We ran PBE+D3(BJ) on beta-gallium(II) sulfide (-1.5% uniaxial deformation along [1-100]) and found that its average high-frequency dielectric constant is 6.503 and its direction-averaged n(0) is 2.550. When unstrained GaS (P63/mmc) is measured, the refractive index is 2.715 (at 633 nm). When unstrained GaS (beta, hexagonal layered, P63/mmc) is measured, the electronic permittivity is 6.54 (single crystal, in the basal plane, 300 K, refractive index dispersion from transmission and reflection).
When rhombohedral ZrSiC2 [R3m] (uniaxial [0001] strain of +2.25%, laterally clamped) is calculated with DFT (PBEsol) (remark: doubtful), the average high-frequency dielectric constant is 15.06 and the direction-averaged n(0) is 3.880.